According to EAM (force field), Al (P6/mmm) has an average volume per atom of 17.9 Å³/atom. As measured, Al (Fm-3m) has a volume of 16.60 Å³/atom (diffraction).
According to OFR2, TiAl$_{7}$ (Fm$\bar{3}$m) has an average volume per atom of 15.8 Å³/atom.
At the r²SCAN+D3(BJ) level, Bi$_{3}$InS$_{6}$ (R$\bar{3}$m) (ordered, space group R$\bar{3}$m, 17% unlike pairs) shows an average volume per atom of 25.1 Å³/atom.
At the HSE06+D3 level, Ga$_{2}$TeSe (P$\bar{3}$m1) shows an average volume per atom of 28.0 Å³/atom.
At the HSE06+D3 level, C$_{16}$H$_{24}$I$_{4}$CuN$_{2}$ (C2) shows an average volume per atom of 12.5 Å³/atom.
According to HSE06+D3, C$_{4}$H$_{5}$N$_{3}$O$_{2}$ (P1) (P = 4 GPa) has an average volume per atom of 8.1 Å³/atom. As measured, C4H5N3O2 (P1) at ambient pressure has a volume of 9.69 Å³/atom (105 K, diffraction).
According to WC, Mg$_{6}$LaSc (P4/mmm) has an average volume per atom of 23.9 Å³/atom.
According to r²SCAN-L, MoIr$_{3}$Pt$_{4}$ (I4/mmm) has an average volume per atom of 15.2 Å³/atom.
According to DFT-PBEsol, V$_{7}$Cu (I4/mmm) has an average volume per atom of 12.8 Å³/atom.
At the DFT-HSE06 level, CoRu$_{5}$Sn$_{6}$ (C2/m) (remark: doubtful) shows an average volume per atom of 19.3 Å³/atom.
According to vdW-DF3-opt2, Ru2As3Bi (Pm) has an average volume per atom of 18.8 Å³/atom.
At the PET-OMAD-S (machine-learned potential) level, InBi2 (P6/mmm) (+1.6% uniaxial strain along [1-100]) shows an average volume per atom of 29.9 Å³/atom.
At the DFT-PBEsol level, V7Rh (I4/mmm) shows an average volume per atom of 12.9 Å³/atom.
According to DFT-PBEsol, Ti3Mo5 (Imm2) has an average volume per atom of 15.3 Å³/atom.
According to DFT-HSE06, MgB$_{2}$GeO$_{6}$ (R$\bar{3}$) (P = 4 GPa) has an average volume per atom of 8.5 Å³/atom.
According to HSE06+D3, SiH$_{4}$ (C2/c) (P = 8 GPa) (remark: doubtful: two programs disagree under rev-vdW-DF2) has an average volume per atom of 7.8 Å³/atom.
According to DFT (LDA), In$_{6}$GaP$_{7}$ (R3) has an average volume per atom of 24.0 Å³/atom.
At the HSE06+D3(BJ) level, HfZrSe$_{10}$ (Amm2) ((001) plane strained biaxially by -3.6%) shows an average volume per atom of 23.0 Å³/atom.
According to MACE-MPA-0 (machine-learned potential), SrCoMgGa2 (P4/mmm) has an average volume per atom of 21.3 Å³/atom.
According to optPBE-vdW, PrFe$_{2}$C$_{2}$ (I4/mmm) (remark: doubtful) has an average volume per atom of 11.8 Å³/atom.
At the DFT-r2SCAN level, Y2Cr3Al (R-3m) (remark: doubtful: a missing or small moment may come from starting with too little spin, or none) shows an average volume per atom of 17.3 Å³/atom.
According to DFT-PBEsol, 4H-ZnS ((11$\bar{2}$0) plane strained biaxially by +0.5%) has an average volume per atom of 19.4 Å³/atom. When unstrained ZnS (4-layer polytype, P63mc) is measured, the volume is 19.81 Å³/atom (diffraction).
According to DFT-PBEsol, Hf$_{3}$Pd (Pm$\bar{3}$n) has an average volume per atom of 19.1 Å³/atom.
According to DFT-PBEsol, CdHgSe$_{2}$ (Imma) has an average volume per atom of 22.9 Å³/atom.